{"compound": "C40 CrSi2", "space_group": "P6222", "method": "SevenNet-l3i5 (machine-learned potential)", "remark": "without LO-TO splitting", "maximum zone-center phonon frequency (no LO-TO splitting) [cm-1]": 391, "experiment": "highest zone-centre phonon 456 cm⁻¹ (the highest Raman-active mode, at 295 K, by Raman spectroscopy, on a single crystal)"}
{"compound": "MoTe2", "system": "2D slab", "method": "PBE", "remark": "without LO-TO splitting", "maximum zone-center phonon frequency (no LO-TO splitting) [cm-1]": 283}
{"compound": "InTe", "space_group": "C2/m, #12", "method": "SevenNet-0+D3(BJ) (machine-learned potential)", "remark": "doubtful: it relaxed to a cell whose proportions differ from the given one's by over 8%; without LO-TO splitting", "maximum zone-center phonon frequency (no LO-TO splitting) [cm-1]": 173}
{"compound": "HgZnS2", "space_group": "P-3m1, #164", "method": "PET-OMAD-S+D3(BJ) (machine-learned potential)", "remark": "without LO-TO splitting", "maximum zone-center phonon frequency (no LO-TO splitting) [cm-1]": 283}